Computed values

DFT-PBE gives HFeS2 in Cmcm, no. 63 (at a pressure of 3 GPa) (remark: doubtful) an electronic DOS in a window of about ±0.2 eV centered on the Fermi energy of 0.792 states/eV per atom.
SevenNet-0 (machine-learned potential) predicts that LiIrSc2 in Fm-3m, no. 225 has an E_f of -0.67 eV/atom.
SCAN gives Ta3NbCN3 in Cm, no. 8 (remark: doubtful: it includes the strain energy of another functional's geometry) an E_f of -0.66 eV/atom.
DFT-PBEsol predicts that Ba3ZrTi2O9 in Pmm2 (+2% uniaxial strain along [001]) has an electron band mass of 0.71 m0.
PET-OMAD-S (machine-learned potential) gives Zn5Sb in R32, no. 155 an E_f of 0.10 eV/atom.
DFT-PBEsol predicts that La2Co3 in Cmce, no. 64 (uniaxial strain ∥ [001]: +1.6%) has an electronic DOS in a window of about ±0.2 eV centered on the Fermi energy of 0.906 states/eV per atom, a spin polarization near EF of -28.83 %, a maximum atom-resolved spin moment of 0.812 μ_B, an energy relative to the unstrained structure of 0.318 meV atom⁻¹ and a stress along the uniaxial loading direction (positive for tension) of 0.331 GPa. When unstrained La2Co3 (Cmce) is measured, the ordered moment is 0.35 μB (powder, for Co, neutron diffraction).
PBE+D3(BJ) predicts that Ag2MnSiO4 in P-3m1 (+4.5% biaxial strain in the (0001) plane) has a total magnetic moment per atom of 0.35 μ_B/atom.
DFT-PBEsol gives B-Ta2O5 a volume of 12.0 Å³/atom. Measurements on Ta2O5 (Pmmm) find a volume of 12.73 Å³/atom (diffraction).
DFT-r2SCAN predicts that Zr2CN in R-3m, no. 166 ((0001) biaxial strain, ε = +2%) has an electronic DOS in a window of about ±0.2 eV centered on the Fermi energy of 0.246 states/eV per atom, a Fermi velocity averaged over the Fermi surface of 8.331 10⁵ m/s, an energy relative to the unstrained structure of 15.68 meV atom⁻¹ and a mean biaxial stress (tension positive) of 9.880 GPa.
GLLB-SC predicts that Sn5ZnO6 in Pmm2, no. 25 (uniaxial strain ∥ [010]: +2%) has an electron band mass of 0.42 m0.
MACE-MPA-0+D3(BJ) (machine-learned potential) predicts that PbZn2I6 in R3m, no. 160 has a GH of 8.28 GPa, a VRH Young's modulus of 21.52 GPa, an elastic modulus C11 of 36.46 GPa, an elastic modulus C12 of 21.85 GPa, an elastic modulus C13 of 6.82 GPa and an elastic modulus C33 of 25.35 GPa.
DFT (LDA) predicts that cubic Laves phase LaAl2 in Fd-3m has a bulk elastic modulus of 72 GPa. Experiment gives LaAl2 (Fd-3m) a bulk modulus of 69 GPa.